## Cu1 Ru4 Ta3 in Pmmm, uniaxially strained by +1% along [001]
GGA-PBEsol results
theoretical energy band gap: 0.00 eV

## barium magnesium tetrafluoride (BaMgF4) in Cmcm
TM results
theoretical energy band gap: 6.95 eV
measured: BaMgF4 (Cmc21): optical gap = 9.5 eV (absorption onset from transmission and excitation spectra)

## B2 Ta3 in P4/mbm, (110) biaxial strain, ε = -1.5%
GGA-PBEsol results
theoretical energy band gap: 0.00 eV

## K2HfTaO6 in I4/mmm
r²SCAN results
theoretical energy band gap: 0.00 eV

## Al6P3AsSb2 in P3m1
GGA-PBEsol results
theoretical energy band gap: 0.17 eV

## Mo2 Se8 Ta1 W1 in P-6m2, (0001) biaxial strain, ε = -1.5%
GFN1-xTB (tight binding) results
remark: doubtful: it relaxed to a cell whose proportions differ from the given one's by over 8%
theoretical energy band gap: 0.00 eV

## C8H6N2O2S4 in P-1, 1 GPa
HISS results
theoretical energy band gap: 2.11 eV

## SrBi2S4 in R3m
rev-vdW-DF2 results
theoretical energy band gap: 0.00 eV